Simulation summary

LDA predicts that the point defect Al_As^{0} (site 4 of 6) in rhombohedral Al7PAs6 (R3m, rhombohedral) (56-atom cell) has a theoretical gap between filled and empty levels of 0.000 eV.
PBEsol predicts that rhombohedral hafnium zirconium selenide (HfZrSe4) (R-3m, rhombohedral) has a lattice constant a of 4.947 Å, a lattice constant c of 17.88 Å, a density of 7.696 g/cm³, a mean distance to the nearest neighbour of 2.661 Å and a shortest distance between two atoms of 2.638 Å.
PET-OMAD-S (machine-learned potential) gives orthorhombic Ti-Ga-Al compound Ti2GaAl (Pmmm, orthorhombic) a shear modulus (Hill average) of 61.51 GPa and a Young's modulus (Hill average) of 156.3 GPa.
PBEsol gives the point defect Va_Ti^{0} (site 1 of 2) in orthorhombic titanium vanadium oxide (Ti3VO8) (Cmmm, orthorhombic) (24-atom cell, from the pure elements) a formation energy of 10.61 eV.
MACE-MPA-0 (machine-learned potential) gives a (001) slab of monoclinic Al2Ga2SiO8 (C2/m, monoclinic) (14.9 Å film) a surface energy of 1.38 J/m².
PBE predicts that hexagonal Sr-Ag-Au-Bi compound Sr2AgAuBi2 (P-6m2, hexagonal) has a lowest optical phonon at the zone centre (negative if imaginary) of -27.01 cm⁻¹.
In the lab, BaS (cubic, Fm-3m) shows an electron affinity of 0.84 eV (800 K). PBE0@PBE gives a (110) slab of rock salt BaS (Fm-3m, cubic) (8.9 Å film) an electron affinity of 1.10 eV.
PBEsol+D3(BJ) predicts that Si substituting for Sb in GaAlSbAs (R3m) (1 in 7) (remark: doubtful: it includes the strain energy of another functional's geometry) has a substitution energy of 0.63 eV.
PBE gives Cu2FeSnS4 (Fmm2) a theoretical gap between filled and empty levels of 0.019 eV.
PET-OMat-S (machine-learned potential) gives the (10-10) surface of L11 NiCu (R-3m) (3.6 Å film) a surface energy of 2.05 J/m².
PBE gives a neutral Ti vacancy (site 1 of 3) in Ti3MoAl8 (Imm2) (24-atom cell) a density of states within about 0.4 eV of the Fermi level of 0.514 states/eV per atom.
WC gives a (100) slab of orthorhombic bismuth selenide (Bi2Se3) (Pnma, orthorhombic) (11.7 Å film) (remark: doubtful: it includes the strain energy of another functional's geometry) a surface energy of 0.14 J/m².
r2SCAN predicts that a free-standing 2D crystal of Hf3S2Se2Te2 has a work function of 4.97 eV.
LDA predicts that a (10-10) slab of hexagonal magnesium platinum silicide (Mg2PtSi) (P63/mmc, hexagonal) (3.7 Å film) has a density of states within about 0.2 eV of the Fermi level of 0.428 states/eV per atom.
PBE predicts that a (001) slab of tetragonal lithium manganese cobalt arsenide (Li2MnCoAs2) (P-4m2, tetragonal) (18.7 Å film) (remark: doubtful) has a mean distance to the nearest neighbour of 2.497 Å, a distance between the film's outermost nuclei of 16.41 Å and a shortest distance between two atoms of 2.388 Å.
Measurements on C (P63/mmc) find a work function of 4.8 eV (film, 7 layers, Kelvin probe force microscopy in ultra-high vacuum). LDA predicts that a free-standing 2D crystal of graphite (C) (P63/mmc, hexagonal) (2 layers) (remark: doubtful) has a work function of 4.52 eV.
Experiment gives MoTe2 (1T' (monoclinic), P21/m) a work function of 4.5 eV (film, UPS). LDA predicts that a free-standing 2D crystal of beta-MoTe2 (2 layers) has a work function of 4.69 eV.
r2SCAN predicts that a (11-20) surface slab of Al-Cu compound AlCu (about 8 Å thick ({110} on the underlying cubic axes), with Pt for the outermost Cu) has a work function of 4.69 eV.
PBEsol predicts that cubic aluminum gallium arsenide (Al3GaAs4) (P-43m, cubic) has an energy of mixing from AlAs and GaAs in the F-43m structure of 2.477 meV/atom.
Measurements on TiO2 (rutile, P42/mnm) find a mean surface energy of 2.2 J/m² (anhydrous surface). Buckingham (force field) gives a (101) slab of rutile TiO2 (P42/mnm, tetragonal) (7.5 Å film) a surface energy of 1.85 J/m².
HSE06 predicts that a (11-20) slab of trigonal InGaAsSb (P3m1, trigonal) (8.6 Å film) has an ionization potential of 5.26 eV.
r2SCAN predicts that tetragonal scandium indium nitride (Sc2InN3) (I4/mmm, tetragonal) has a volume of 11.8 Å³ per atom.
PBE predicts that a (010) slab of orthorhombic palladium platinum germanide (Pd2Pt4Ge3) (Amm2, orthorhombic) (17.3 Å film) has a work function of 4.78 eV.
PBE+D3(BJ) gives a free-standing 2D crystal of orthorhombic CrI2 (2 layers) a largest spin moment on one atom of 3.439 μB.
LDA gives tetragonal indium gallium antimonide (InGa2Sb3) (I-4m2, tetragonal) (remark: doubtful: it includes the strain energy of another functional's geometry) a formation energy of -0.10 eV per atom.
PBE gives NbPS (C2/m) (remark: doubtful: the average over energy may be far from the value at the Fermi level itself, and can even change the other way) a density of states within about 0.4 eV of the Fermi level of 0.515 states/eV per atom.
r2SCAN gives the point defect Ta_i^{0} in body-centered cubic Ta (32-atom cell) a density of states within about 0.4 eV of the Fermi level of 1.002 states/eV per atom.
LDA gives a (100) slab of tetragonal In3P2As (I4/mmm, tetragonal) (5.9 Å film) a theoretical band gap of 0.00 eV.
PBE predicts that IrRh5 (C2/m) has a shortest distance between two atoms of 2.701 Å.
In the lab, undoped MgO (rocksalt, Fm-3m) shows a band gap of 7.5 eV (approximate value). PBE gives a neutral O vacancy in MgO (Fm-3m) (32-atom cell) a theoretical widest gap near the Fermi level of 3.006 eV and a theoretical gap between filled and empty levels of 3.006 eV.
PBE gives orthorhombic niobium tungsten carbide (NbW3C4) (Imm2, orthorhombic) a volume of 10.8 Å³ per atom.
revPBE predicts that a (110) slab of tetragonal Co-Cu compound CoCu2 (I4/mmm, tetragonal) (5.2 Å film) (remark: doubtful: it includes the strain energy of another functional's geometry) has a surface energy of 1.85 J/m².